{"formula": "titania (TiO2)", "sg": "Pmmn, orthorhombic", "xc": "B3LYP", "volume per atom [Å^3/atom]": 12.9, "measured": "TiO2 (P42/mnm): volume = 10.41 Å³/atom (diffraction)"}
{"formula": "LaCo3O6", "sg": "C2/m, monoclinic", "xc": "r2SCAN meta-GGA", "formation energy [eV per atom]": -1.95}
{"formula": "Y2Mn2Co15", "sg": "R-3m, rhombohedral", "xc": "r2SCAN meta-GGA", "theoretical bandgap energy [eV]": 0.00}
{"formula": "Sc2Zr3N6", "sg": "C2/m, monoclinic", "xc": "r2SCAN meta-GGA", "net magnetization [μB per atom]": 0.00}
{"formula": "TaCuSi", "sg": "I4/mmm, tetragonal", "case": "(110) facet", "xc": "r2SCAN meta-GGA", "E_surf [J/m²]": 1.96}
{"formula": "TaNb3S8", "sg": "P-6m2, hexagonal", "xc": "r2SCAN meta-GGA", "energy width of the hyperbolic regime [eV]": 0.43, "CIELAB chroma": 11, "CIE L*": 57, "a* (+ red, − green)": 1, "CIELAB yellow-blue coordinate b*": -11, "lowest of the three principal plasma energies [eV]": 1.05}
{"formula": "FeAlN2", "sg": "Pna2_1, orthorhombic", "xc": "r2SCAN meta-GGA", "volume per atom [Å^3/atom]": 10.9}
{"formula": "FeCo4Ir", "sg": "P4/mmm, tetragonal", "xc": "r2SCAN meta-GGA", "volume per atom [Å^3/atom]": 11.8}
{"formula": "alpha-molybdenum ditelluride", "xc": "HSE06, on the structure from r²SCAN+rVV10, of the electrons alone, at long wavelengths", "optical birefringence from the HSE06 hybrid functional": 1.382, "HSE06 refractive index": 3.855, "measured": "size of the birefringence = 1.54 (roughly, negative, for light of 1,550 nm, by spectroscopic ellipsometry, on exfoliated multilayer flakes), refractive index = 4.84 (2H, at 1550 nm, in the basal plane, spectroscopic ellipsometry)"}
{"formula": "LiTaIrIn", "sg": "F-43m, cubic", "case": "carriers: holes", "xc": "PBEsol, with the gap widened to HSE06's", "ε∞ (scissor-corrected to the HSE06 gap)": 17.3, "static relative permittivity εr with the bandgap opened to match HSE06": 30.9}
{"formula": "BaSrTiSnO6", "sg": "F-43m, cubic", "xc": "PBE0", "remark": "without LO-TO splitting", "highest-frequency Γ mode without LO–TO splitting [cm⁻¹]": 812}
{"formula": "ZnBe3Te4", "sg": "I-43m, cubic", "case": "(110) facet", "xc": "r2SCAN meta-GGA", "E_surf [J/m²]": 0.39}
{"formula": "Ba3Cu2O6", "sg": "Cmmm, orthorhombic", "xc": "HSE06+D3", "volume per atom [Å^3/atom]": 16.2}
{"formula": "LiZr2RhIrCuSn2", "sg": "P-4m2, tetragonal", "xc": "HSE06 hybrid DFT", "theoretical bandgap energy [eV]": 0.30}
{"formula": "ScHfN2", "sg": "P4/mmm, tetragonal", "case": "spin-orbit: if heavy", "xc": "Ziman's formula (on r²SCAN's electron-phonon coupling, with PBEsol's spin-orbit correction)", "d ln ρe-ph/dT at room temperature (r2SCAN, SOC-corrected where applicable) [% per K]": 0.472}
{"formula": "barium monoxide (BaO)", "sg": "P6_3/mmc, hexagonal", "xc": "HSE06 hybrid DFT", "theoretical direct gap Eg^dir [eV]": 3.48, "measured": "BaO (NaCl type, Fm-3m): smallest direct gap = 3.98 eV (single crystal, 2 K, direct gap at X point)"}
{"formula": "Nb2Ni", "sg": "P42/mnm", "xc": "r2SCAN meta-GGA", "bulk modulus B [GPa]": 195}
{"formula": "BeGeN2", "sg": "P-4m2, tetragonal", "xc": "HSE06 hybrid DFT", "theoretical bandgap energy [eV]": 4.34, "measured": "BeGeN2 (Pmc21): band gap = 4.9 eV (powder, diffuse reflectance)"}
{"formula": "In16O17", "sg": "I-4m2", "xc": "r2SCAN meta-GGA", "net magnetization [μB per atom]": 0.00}
{"formula": "Hf4CN3", "sg": "P4/mmm", "xc": "DFT (PBEsol)", "volume per atom [Å^3/atom]": 11.6}
{"formula": "Tb2ScNi6Al9", "sg": "P6/mmm, hexagonal", "xc": "r2SCAN meta-GGA", "r2SCAN resistivity of a square wire of width 8 nm at room temperature [uOhm cm]": 20.6}
{"formula": "tetragonal yttrium orthophosphate", "xc": "r2SCAN meta-GGA", "ρ [g/cc]": 4.25, "formation energy with respect to competing phases [meV atom⁻¹]": -193, "cohesive energy Ec [eV per atom]": 6.45, "measured": "density = 4.277 g/cm³ (xenotime, X-ray density)"}
{"formula": "stibnite antimony sulfide", "sg": "Pnma, orthorhombic", "xc": "strained cells' stresses (r²SCAN+rVV10)", "P-wave modulus M as provided to AMSET [GPa]": 51}
{"formula": "Li5MgHf18N24", "sg": "P-3m1", "xc": "r2SCAN meta-GGA", "bulk modulus B [GPa]": 256}